Simulation summary

C6H12S2 [P-1], at 1.5 GPa | GW (G₀W₀@HSE06) | calculated lowest direct bandgap: 5.119 eV
C3H12AlN [#160], at 3 GPa | HSE06+D3 | calculated lowest direct bandgap: 6.818 eV
SeO2 [#26], biaxially strained by +0.75% in the (100) plane | PBE0 | calculated lowest direct bandgap: 6.256 eV | 50th-percentile optical transition energy: 9.585 eV
Al2MgO4 [#160], uniaxially strained by -3.6% along [11-20], zero transverse strain | DFT (PBEsol) | calculated lowest direct bandgap: 4.777 eV
ZrSrN2 [#122], at 3 GPa | HSE06 hybrid DFT | calculated lowest direct bandgap: 3.612 eV | directional harmonic mean hole mass ⟨1/mh*⟩⁻¹: 1.013 mₑ
Pb3Sb2O8 [C2/m], +3% biaxial strain in the (001) plane | DFT-LDA | calculated lowest direct bandgap: 2.117 eV
B4NP2As [#156], at 10 GPa | r2SCAN0 (remark: doubtful) | calculated lowest direct bandgap: 1.500 eV
ZnSe [P63/mmc] | HSE06+D3(BJ) (remark: doubtful) | calculated lowest direct bandgap: 1.875 eV; vs experiment: ZnSe (zincblende, F-43m): band gap 2.7 eV (298 K)
CaRbCl3 [#127], with the lattice vectors of RbSrCl3 | r2SCAN meta-GGA | calculated lowest direct bandgap: 5.739 eV
Cu2Ba2Te2Se [#12] | LMBJ | calculated lowest direct bandgap: 1.667 eV
SrTaNO2 [Ima2], -4.5% biaxial strain in the (001) plane, other dimensions held | LAK | calculated lowest direct bandgap: 1.706 eV; vs experiment: unstrained SrTaNO2 (perovskite, I4/mcm): band gap 2.2 eV
2H-YCuO2 [P63/mmc] | HSE06 hybrid DFT | calculated lowest direct bandgap: 4.101 eV | directional harmonic mean hole mass ⟨1/mh*⟩⁻¹: 2.769 mₑ
HgCl2 [Pnma], +3% biaxial strain in the (100) plane | HSE06+D3 | calculated lowest direct bandgap: 4.461 eV | strain energy: 2.360 meV/atom | half-trace of the in-plane stress tensor (compression negative): 0.439 GPa; vs experiment: unstrained HgCl2 (Pnma): optical gap 4.45 eV (300 K, optical absorption edge)
CdIn4P4S [R3m], +1% biaxial strain in the (0001) plane | HSE06 hybrid DFT | calculated lowest direct bandgap: 1.298 eV | strain energy: 2.110 meV/atom | half-trace of the in-plane stress tensor (compression negative): 1.338 GPa
InAlSe2 [I-42d] | GW (G₀W₀@LDA) | calculated lowest direct bandgap: 2.350 eV
C5H10CdN4O4S2 [P212121], at 4 GPa | HSE06+D3(BJ) | calculated lowest direct bandgap: 5.317 eV
wolframite-type MgMoO4 [P2/c] | PBEsol+SOC | calculated lowest direct bandgap: 2.576 eV; vs experiment: MgMoO4 (C2/m): band gap 4.97 eV (single crystal, optical absorption edge)
Cd4MgO5 [#87], uniaxially strained by +2% along [100] | r2SCAN meta-GGA | calculated lowest direct bandgap: 1.622 eV
GeSe2 [#43], biaxially strained by +1.2% in the (100) plane | HSE06 hybrid DFT | calculated lowest direct bandgap: 2.614 eV; vs experiment: unstrained GeSe2 (P21/c): band gap 2.5 eV (crystalline)
Ga4Se3S [P63mc], +1.2% uniaxial strain along [1-100] | HSE06+D3(BJ) | calculated lowest direct bandgap: 1.886 eV
Na2H4InO4F [#129] | DD-RSH-CAM | calculated lowest direct bandgap: 8.536 eV
ZrTiS2Se2 [#12], with the lattice vectors of HfZrS2Se2 | HSE06+D3(BJ) | calculated lowest direct bandgap: 0.893 eV
Zn6BeTe7 [#146] | HSE06 hybrid DFT | calculated lowest direct bandgap: 2.447 eV | directional harmonic mean hole mass ⟨1/mh*⟩⁻¹: 0.249 mₑ
CH4N2Se [P-421m], +1% biaxial strain in the (001) plane | DD-r2SCANH | calculated lowest direct bandgap: 6.566 eV
TiZrMg2O6 [#146], (11-20) plane strained biaxially by +2.4%, remaining dimensions unchanged | GW (G₀W₀@PBEsol) | calculated lowest direct bandgap: 5.711 eV
C5H3Cl2N [#42] | GW (G₀W₀@r2SCAN) | calculated lowest direct bandgap: 6.684 eV
C17H10FN3O2 [#2], at 1.5 GPa | rMS-RPBEl | calculated lowest direct bandgap: 2.317 eV
AgH [#186] | r2SCAN meta-GGA | calculated lowest direct bandgap: 2.463 eV
C4H5N3O2 [#1], uniaxially strained by +3% along [100], zero transverse strain | DFT-LDA | calculated lowest direct bandgap: 2.333 eV
ZnHgMg2Se3S [#8], at 1.5 GPa | PBE0-1/3 | calculated lowest direct bandgap: 3.493 eV
Ba5Sb2OS [P4/mmm] | DFT (PBEsol) | calculated lowest direct bandgap: 0.487 eV
KP3O8 [C2/m] | r2SCAN meta-GGA | calculated lowest direct bandgap: 5.755 eV